Computed values

- cubic LaY3Al4O12 (Im-3m): DFT (PBE) average volume per atom 10.5 Å³ per atom
- trigonal VMoN2 (P-3m1): SevenNet-l3i5 (machine-learned potential) average volume per atom 9.5 Å³ per atom
- rhombohedral ordered Zn0.5Hg0.5Te (R3m): Stillinger-Weber (force field) average volume per atom 30.9 Å³ per atom
- NbWS2Se2 (Pm): r²SCAN+rVV10 average volume per atom 20.1 Å³ per atom
- AlB2-type ScB2 (P6/mmm): DFT (PBEsol) average volume per atom 9.8 Å³ per atom [experiment: volume 10.08 Å³/atom (diffraction)]
- orthorhombic ordered Hf0.5Zr0.5O2 (Pban): MACE-MPA-0 (machine-learned potential) average volume per atom 11.5 Å³ per atom
- 2H-SnS2: PBE+D3(BJ) average volume per atom 22.5 Å³ per atom
- rhombohedral Bi2Te2Se (R-3m): PBE+D3(BJ) average volume per atom 31.5 Å³ per atom
- RuNiSi4 (R-3m): MACE-MPA-0 (machine-learned potential) average volume per atom 14.4 Å³ per atom
- tetragonal Zr2Fe: DFT (PBEsol) average volume per atom 18.0 Å³ per atom [experiment: volume 19.01 Å³/atom (diffraction)]
- tetragonal Ca3Cu2O4Cl2 (I4/mmm): DFT (PBE) average volume per atom 15.1 Å³ per atom
- monoclinic Fe3Ni2 (C2/m): MACE-MPA-0 (machine-learned potential) average volume per atom 11.6 Å³ per atom
- monoclinic W3Ge2Si4 (C2/m): DFT (PBE) average volume per atom 14.3 Å³ per atom
- monoclinic Sn2CSi5 (Cm): SevenNet-0 (machine-learned potential) average volume per atom 20.2 Å³ per atom
- monoclinic CoCu (C2/m): PET-OMat-S (machine-learned potential) average volume per atom 11.4 Å³ per atom
- tetragonal SnSi2 (I-4m2): r2SCAN meta-GGA average volume per atom 24.6 Å³ per atom
- fct FePt: DFT (PBEsol) average volume per atom 13.4 Å³ per atom [experiment: volume 13.70 Å³/atom (diffraction)]
- NaLi3H4 (Pm-3m): DFT (PBE) average volume per atom 9.8 Å³ per atom
- In2S3 (R-3c): DFT (PBEsol) average volume per atom 22.0 Å³ per atom [experiment: volume 21.83 Å³/atom (diffraction)]
- trigonal Pb3C2Ge (P3m1): DFT (PBE) average volume per atom 23.6 Å³ per atom
- orthorhombic Fe2PtNi (Pmmm): PET-OMat-S (machine-learned potential) average volume per atom 12.7 Å³ per atom
- tetragonal AgCu2AuSn2 (I4mm): DFT (PBEsol) average volume per atom 17.7 Å³ per atom
- rhombohedral Ga2CS (R3m): DFT (PBEsol) average volume per atom 16.3 Å³ per atom
- Cd2Al3InO8 (R-3m): MACE-MPA-0 (machine-learned potential) average volume per atom 11.6 Å³ per atom